{"formula": "Sn4Se5", "sg": "I4/m, tetragonal", "case": "applied [100]–[001] shear of +3%", "xc": "r2SCAN", "theoretical band gap [eV]": 0.00}
{"formula": "RuRh2CoAl4", "sg": "R-3m", "xc": "PBEsol", "density of states within about 0.2 eV of the Fermi level [states/eV per atom]": 0.192}
{"formula": "Zr3Co4Ge2Si2", "sg": "Immm", "xc": "PBEsol", "elastic Debye temperature [K]": 514.3}
{"formula": "AgCu3Zn4", "sg": "P4/mmm, tetragonal", "xc": "HSE06", "density of states within about 0.2 eV of the Fermi level [states/eV per atom]": 0.206}
{"formula": "gamma-TiAl", "sg": "P4/mmm", "xc": "HSE06", "theoretical band gap [eV]": 0.00, "measured": "TiAl (phase not stated): band gap = 0 eV (metallic, no gap)"}
{"formula": "MnNi6Ga", "sg": "P4/mmm, tetragonal", "case": "-2.4% [001] uniaxial strain", "xc": "WC", "net moment [μB/atom]": 0.64}
{"formula": "TaCoSi", "sg": "P-42m", "xc": "LDA", "density of states within about 0.4 eV of the Fermi level [states/eV per atom]": 0.434}
{"formula": "CsRbPtC2", "sg": "P3m1, trigonal", "xc": "HSE06", "remark": "doubtful", "hole mass (harmonic mean over directions) [m_e]": 0.427}
{"formula": "InAl5P5Sb", "sg": "Cm, monoclinic", "xc": "PBEsol", "volume [Å³/atom]": 22.5}
{"formula": "C52H46O4", "sg": "P-1, triclinic", "case": "P = 3 GPa", "xc": "r²SCAN+D3(BJ)", "volume [Å³/atom]": 7.9, "measured": "C52H46O4 (P-1) at ambient pressure: volume = 9.51 Å³/atom (100 K, diffraction)"}
{"formula": "TlCdCrF6", "sg": "P312, trigonal", "xc": "HSE06", "net moment [μB/atom]": 0.33}
{"formula": "PtCo4Ni3", "sg": "Pmm2, orthorhombic", "xc": "AM05", "density of states within about 0.2 eV of the Fermi level [states/eV per atom]": 1.146, "spin polarisation near the Fermi level [%]": -70.94, "largest spin moment on one atom [μB]": 1.719}
{"formula": "AgCo4", "sg": "I4/m, tetragonal", "case": "at the lattice parameters of RhCo4", "xc": "PBEsol", "net moment [μB/atom]": 1.28}
{"formula": "ZrTa3", "sg": "Fm-3m, cubic", "xc": "AM05", "volume [Å³/atom]": 18.6}
{"formula": "BaGe3O4", "sg": "P-62c, hexagonal", "case": "biaxially strained by +0.8% in the (10-10) plane", "xc": "B3LYP", "theoretical band gap [eV]": 3.69}
{"formula": "NbW7", "sg": "P4/mmm", "xc": "PBEsol", "density of states within about 0.2 eV of the Fermi level [states/eV per atom]": 0.374}
{"formula": "Cs2HAuI6", "sg": "I4/mmm", "xc": "PET-OMat-S (machine-learned potential)", "volume [Å³/atom]": 44.0}
{"formula": "Cs6TeSO8F2", "sg": "F-43m, cubic", "case": "biaxially strained by -1.5% in the (111) plane", "xc": "HSE06", "theoretical smallest direct gap [eV]": 4.193, "energy relative to the unstrained cell [meV/atom]": 1.822, "mean in-plane stress, positive in tension [GPa]": -0.660}
{"formula": "ordered Si0.5Sn0.5", "sg": "P3m1, trigonal", "case": "biaxially strained by -0.75% in the (0001) plane", "xc": "r2SCAN", "hole mass (harmonic mean over directions) [m_e]": 0.135, "energy relative to the unstrained cell [meV/atom]": 1.493, "mean in-plane stress, positive in tension [GPa]": -1.177}
{"formula": "ordered Hf0.5Ti1.5CoAu", "sg": "Cm, monoclinic", "case": "P = 15 GPa", "xc": "r2SCAN", "theoretical band gap [eV]": 0.00}
{"formula": "C10H6Tl2F4N4", "sg": "C2/m, monoclinic", "xc": "HSE06+D3(BJ)", "theoretical band gap [eV]": 2.96}
{"formula": "Sn5SSe4", "sg": "C2/m", "case": "at 3 GPa", "xc": "TASK", "reflectance at 589 nm [%]": 56.00, "refractive index at 589 nm": 5.090, "extinction coefficient at 589 nm": 3.030, "refractive index at 193 nm": 0.928, "extinction coefficient at 193 nm": 1.891}
{"formula": "germanium diselenide", "sg": "I-42d, tetragonal", "case": "P = 6 GPa", "xc": "HSE06", "change in volume [%]": -19.37}
{"formula": "Y2RuZnC", "sg": "P4/mmm, tetragonal", "case": "biaxially strained by -2% in the (100) plane", "xc": "r²SCAN+rVV10+SOC", "density of states within about 0.2 eV of the Fermi level [states/eV per atom]": 0.272}